Task: estimate the optB88-vdW//rev-vdW-DF2 result for the reaction SiH3CH3* → CH3* + SiH3* on Si-terminated MnP-type RhSi(011) (axes b < a < c) precovered with 4.4 PF3 per nm² (slab cell with a surface area of 1.58 nm²) (remark: the same calculation in rev-vdW-DF2 missed its lab check on clean surfaces' barriers; only an estimate, as no saddle converged).
Answer: intrinsic activation energy of the surface step, from the adsorbed reactant 2.50 eV, activation energy of the reverse reaction from the separately adsorbed products 2.66 eV and transition-state energy referenced to the vapour-phase reactant 2.07 eV

Q: What does PBEsol on HSE06 geometries give for a pair made of an aluminum dopant on an indium site and a magnesium dopant on an indium site in c-In2O3 (charge 0, spin 1/2, on the In site with 6 O at a mean 2.18 Å and the In site with 6 O at a mean 2.19 Å, about C1 symmetry, nucleus: In with 6 O at 2.10 to 2.28 Å, 4.67 Å from the atom with the most spin) (remark: a lower, rearranged state exists; the isotropic part lacks core polarization)?
A: The Fermi contact hyperfine parameter a of ¹¹⁵In is -60.1 MHz and the ¹¹⁵In anisotropic HF coupling A_aniso (A∥ = A_iso + 2A_aniso) is 3.80 MHz.

Q: What does HISS + transition-state theory with r²SCAN prefactors give for interstitial H in non-crystalline In-Hf oxide of metal ratio In:Hf = 5:1 (average over sites) (remark: a learned potential made the glass; not checked against measurements; in r2SCAN it would probably ionise first at some sites)?
A: The log10(k/s⁻¹) of the lowest-barrier metal-to-metal H hop at 100 °C, q = -1 is 0.7, the log10(k/s⁻¹) of the lowest-barrier metal-to-metal H hop at 250 °C, q = -1 is 4.3 and the log10(k/s⁻¹) of the lowest-barrier metal-to-metal H hop at 400 °C, q = -1 is 6.3.

Q: What does r2SCAN give for a pair made of a carbon dopant on an arsenic site and a hydrogen interstitial defect in CuAu-type InGaAs2 (In and Ga in alternate (001) planes (the real alloy is mostly random), charge 0, Cs symmetry, local vibrational mode: the highest of 6, mainly a stretch of C-H) (remark: the structure may be metastable in r2SCAN)?
A: The kinetic energy distribution (KED) fraction for the H atom in the defect is 0.93, the kinetic energy distribution (KED) fraction for the C atom in the defect is 0.07 and the vibration angle of the defect's H atom with respect to the c-axis is 52 degrees.

Q: What does r²SCAN+rVV10 give for a shorted thin-film capacitor of wurtzite-structured Al0.67Sc0.33N(0001) with Ti-terminated TiN(111) as top and bottom electrodes (8 cation planes thick, ordered alloy with zigzag chains of the rarer cation, rock-salt TiN strained to fit the film, abrupt single-domain model, with 1 N removed and 1 O added for each outermost cation at its top interface, polarized toward the top interface) (remark: not checked against measurements; the electrode is strained by up to 5.6%; includes any change in the interface's reconstruction)?
A: The energy of replacing N at the stoichiometric interface, relative to N2 and O2 at 0 K, uncorrected is -2.46 eV per N replaced.

Q: What does HSE06-D3(BJ)//r²SCAN+rVV10 give for the reaction O-H* + In(NMe2)3 → O-In(NMe2)2* + HNMe2 (first ligand exchange) on α-cristobalite SiO2(101) with 4.9 single silanols per nm² (1.63 nm² cell)?
A: The computed band gap of the thin slab before the reaction step (surface states included) is 7.75 eV, the energy of the slab's highest occupied state with respect to vacuum prior to reaction is -9.19 eV and the slab LUMO energy relative to vacuum before the reaction step is -1.44 eV.

Q: What does LC-ωPBE-D3(BJ)/SMD//B3LYP-D4 give for the aqueous cleavage of the Ga-N bond of GaCl2(H2O)-NHGa(OH)2(H2O) (a cluster model of GaN) by H2O2 (keeping its O-O bond) (3 further explicit waters, etchant at 1 mol/L, a path on which the metal first binds the new group) (remark: this method missed its lab check; includes the metal's uptake of water; the metal may hold too few waters; forms with a further bridge, which can be much lower, were left out)?
A: The Gibbs free energy of the reactant complex relative to the separated reactants at 25 °C is 4.8 kJ/mol, the ΔG_TS1 referenced to the separate reactants (Ga–O bond making and H transfer, T = 25 °C) is 39.2 kJ/mol, the intermediate free energy referenced to the free reactants (bond not yet broken, entering group other than water bonded to the metal, 25 °C) is 4.0 kJ/mol, the G(TS2) − G(separated reactants) for the Ga–N bond-breaking step at 25 °C is 86.4 kJ/mol and the free energy of the product complex with respect to the isolated reactants at 25 °C is -0.2 kJ/mol.

Q: What does HISS give for W_Zn with added H near the a-HfO2/a-InGaZn4O7 interface (0.3 angstroms inside the HfO2 (amorphous) from interface 1) (remark: one site in one model; includes a wider rearrangement of the stack; not checked against measurements)?
A: The binding energy of H relative to a free H atom (positive if bound), charge state +3 before and after binding is 1.05 eV and the binding energy of H relative to a free H atom (positive if bound), charge state +2 before and after binding is 1.44 eV.

Task: estimate the HISS result for a pair made of a sodium dopant on a zinc site and a vacant oxygen site in ZnO (total magnetization (μB): 0 for q = +1, 1 for q = 0) (remark: one charge is never the lowest (negative U); this method missed its lab check).
Answer: (1+/0) level relative to the valence band maximum 3.01 eV and (1+/0) level's depth below the conduction band minimum 0.45 eV

Q: What does r²SCAN molecular dynamics give for the recoil ejection of SO from the surface of monolayer of MoS2, then modified (S replaced by 2 O: 2.9 per nm²) (SO given 2.449 eV along the outward surface normal as one unit, bound by 2 S-O bonds, S 0.87 Å beneath the top atom, 1.40 nm² cell, T = 0 K, one MD run, leaving fragment counted as the kicked atoms and any ligands that stayed on them, without those that detached) (remark: may be off, as the trajectory didn't conserve energy well)?
A: The height of the departing fragment above its starting position at 469.8 fs is 3.51 Å and the height of the departing fragment above its starting position at 556.8 fs is 4.01 Å.

Task: estimate the LAK with a full core hole on r²SCAN geometries result for an O atom (neighbours Zn at 1.77 Å (which has 2 O), Zn at 1.91 Å (4 O), Zn at 1.92 Å (4 O); 3.07 Å from the defect) at an O vacancy (charge +2; the missing O was bonded to 1 Ga and 2 Zn; nearest metals Ga at 1.8 Å, Zn at 2.1 Å, Zn at 2.5 Å, Zn at 3.2 Å and Zn at 3.6 Å) in Ga-Zn-O in the amorphous phase (Ga:Zn at. ratio 1:5) (remark: such values missed their lab check; a learned potential made the glass).
Answer: oxygen K-edge absorption threshold shift ΔE relative to the same atom in the absence of the defect -0.53 eV and O K-edge absorption centroid shift relative to the same atom without the defect 0.09 eV

Task: estimate the PBEsol (partly with r²SCAN force constants) + T-matrix result for a niobium dopant on a magnesium site in MgO (q = +3) (remark: not checked against measurements; the defect's scattering is probably a little low; a charged defect's resonance can depend on the cell's size).
Answer: lowest resonant phonon-scattering frequency, sharp or broad, from the scattering phase shifts 4.9 THz

Task: estimate the r²SCAN+rVV10 result for an F atom (in F4W; bonded to W; F-W 1.84 Å) of the adsorbed product of the step WF5* → WF4* + F* (earlier: WF6 dissociates at its bond to F) on clean m-HfO2(-111) (surface concentration Γ = 0.76 nm⁻²) (remark: the product may have lower forms).
Answer: Δz above the uppermost heavy atom of the adsorbate-free surface 1.9 Å

Task: estimate the rev-vdW-DF2 result for adsorbed CH2NC splitting into adsorbed CH2 and CN on the η2-CuAl(001) slab (Al/Cu-terminated, axes b < c < a) (remark: this method missed its lab check).
Answer: intrinsic activation energy of the surface step, from the adsorbed reactant 1.22 eV

Q: What does PBEsol give for Ni3Sn4 (space group C2/m, No. 12) (Ni3Sn4-type structure, axes b < c < a, β = 105°, in shear on (001) along [010], other stresses relaxed) (remark: not checked against measurements)?
A: The critical engineering shear strain at the stress peak is 17.5 %.

Task: estimate the HSE06 result for Mn on Bi's site in rhombohedral Bi2Se3 (space group R-3m) (remark: this charge state isn't settled).
Answer: nearest-neighbour Mn–Se distance, charge state -1 2.71 Å and off-centre displacement of the Mn atom at charge -1 0.13 Å

Task: estimate the optB88-vdW//rev-vdW-DF2 result for the reaction CH2CNH* → CH2CN* + H* on Co/Si-terminated CoSi2(110) (remark: the same calculation in rev-vdW-DF2 missed its lab check).
Answer: intrinsic activation energy of the surface step, from the adsorbed reactant 1.31 eV and transition-state energy referenced to the vapour-phase reactant -1.12 eV

Task: estimate the harmonic transition-state theory on r²SCAN+rVV10//rev-vdW-DF2 result for the reaction AlH(CH3)2* → AlH(CH3)* + CH3* on Al-terminated γ-TiAl(110) precovered with 8.8 Cl per nm² (1.37 nm² cell) (remark: the same calculation in rev-vdW-DF2 missed its lab check on clean surfaces' barriers; the surface itself rearranges; the layer rearranges into a lower form than its reference; it may split as it lands; the layer has a lower arrangement that the search missed; counts from the reactant's rearranged layer; the top may be too high, as its layer is in a higher form than the reactant's; the search may have missed a lower arrangement of the layer; may include a further rebuilding of the surface; the layer is metastable; the slab's lower magnetic state isn't used).
Answer: log10(k_1/s⁻¹), forward step, T = 200 °C 7.7, log10(k_1/s⁻¹), forward step, T = 300 °C 8.3 and log10(k_1/s⁻¹), forward step, T = 400 °C 8.8

Task: estimate the PBEsol result for TiSi2 (space group Cmcm) (C49 structure, axes a < c < b).
Answer: lattice parameter a 3.516 Å, cell parameter along the b axis 13.351 Å and unit-cell parameter c 3.559 Å
Measurements on TiSi2 (Cmcm) find a = 3.55, b = 13.49, c = 3.55 Å (film, X-ray diffraction, on the paper's own axes).

Task: estimate the HSE06 on r²SCAN geometries result for an O atom (bonded to 2 In, 1 Ga and 1 Zn; 3.12 Å from the defect) at an O vacancy (charge +2; the missing O was bonded to 3 In and 1 Ga; nearest metals Ga at 2.3 Å, In at 2.6 Å, In at 2.6 Å, In at 2.6 Å and Zn at 2.7 Å) in amorphous oxide with a metal composition of In:Ga:Zn = 4:1:1 (remark: such values missed their lab check; a learned potential made the glass).
Answer: C_Q(¹⁷O) -2.46 MHz

Task: estimate the RPBE on rescaled r²SCAN geometries result for a freestanding NW (wire axis ∥ [0001], D = 0.87 nm) of TaSi2 (space group P6_222, No. 180) (longitudinal transport at 300 K, one 27-atom Ta9Si18 unit per period) (remark: not checked against measurements; partly reconstructed from the ideal cut).
Answer: conductance in the ballistic limit 1.73 G₀, ballistic electrical conductance divided by cross-section area 0.221 ×10¹⁵ S/m², (G_bal/A)/(G_bal/A)_bulk 0.665, conductivity ratio σ/σ_bulk assuming equal, constant relaxation times 0.177 and ratio of majority-spin to total ballistic conductance 51 %

Q: What does r2SCAN give for a pair made of a beryllium dopant on an aluminum site and a silicon dopant on an aluminum site in AlN (charge 0, C1 symmetry, atom: the defect's Be, with 4 N as neighbours)?
A: The highest single-atom vibrational wavenumber with all other atoms frozen is 570 cm⁻¹, the second-highest vibrational wavenumber from the single-atom partial Hessian (all other atoms frozen) is 561 cm⁻¹ and the lowest principal Einstein frequency of the atom with the rest of the lattice held fixed is 451 cm⁻¹.

Q: What does r²SCAN+rVV10 on r²SCAN geometries give for an extra Sn atom in H-free amorphous silicon oxycarbide with 9% C (charge state +1, E_F at midgap, averaged over the lowest-energy site of each cell) (remark: not checked against measurements; the glass is a bond-switching model; the glass settled further in some cells)?
A: The solution energy relative to bulk Sn is 2.08 eV and the solution energy with a gas-phase Sn atom as reference is -1.31 eV.

Q: What does LAK on r²SCAN geometries give for Cl-doped cubic ZnS (F-43m) with 1.56% of the S sites substituted (4.0×10²⁰ cm⁻³) (without spin-orbit coupling, periodic arrangement of neutral dopant atoms, undoped bulk r2SCAN cell dimensions) (remark: not checked against measurements)?
A: The electron Fermi energy referenced to the conduction band edge is 0.656 eV.